Computed values

When TlGaSSe (P63mc) (+3.6% biaxial strain in the (0001) plane, other dimensions held) is calculated with PET-MAD-S 1.6+D3(BJ) (machine-learned potential) (remark: without LO-TO splitting), the ω_max(Γ) is 266 cm⁻¹.
When Ni3Si3Ti2Zr (P3m1, #156) (lattice parameters set to ZrTi2Pt3Si3 values) is calculated with PET-OMat-S (machine-learned potential) (remark: without LO-TO splitting), the ω_max(Γ) is 276 cm⁻¹.
When Hf2SSe5Zr (Cm, #8) (-1% biaxial strain parallel to (001)) is calculated with MACE-MPA-0+D3(BJ) (machine-learned potential) (remark: without LO-TO splitting), the ω_max(Γ) is 295 cm⁻¹.
When Au5F8La (I-4m2, #119) is calculated with HSE06 (remark: without LO-TO splitting), the ω_max(Γ) is 514 cm⁻¹.
We ran r2SCAN on BaCdIr2 (R-3m, #166) (remark: without LO-TO splitting) and found that its ω_max(Γ) is 218 cm⁻¹.
When NTi2Zn MAX phase (-1.2% axial strain in the [1-100] direction) is calculated with MACE-MPA-0 (machine-learned potential) (remark: without LO-TO splitting), the ω_max(Γ) is 494 cm⁻¹.
When Ca3GeO5 (P-43m, #215) is calculated with SevenNet-l3i5 (machine-learned potential) (remark: without LO-TO splitting), the ω_max(Γ) is 734 cm⁻¹.
We ran r2SCAN on GeSi3 (P-4m2) (+1.5% biaxial strain in the (001) plane) (remark: without LO-TO splitting) and found that its ω_max(Γ) is 485 cm⁻¹. As measured, Si0.75Ge0.25 (diamond-type random alloy, Fd-3m) has a highest zone-centre phonon of 502 cm⁻¹ (film, 300 K, Raman scattering).